{"formula": "O4Pb3", "sg": "Pbam", "xc": "DFT (PBEsol)", "mean atomic volume [Å³/atom]": 16.6, "observed": "O4Pb3 (P42/mbc): volume = 18.20 Å³/atom (293 K, diffraction)"}
{"formula": "NiO4Sr3", "sg": "R-3c", "xc": "r²SCAN+rVV10", "maximum site-projected spin moment [μB]": 1.371}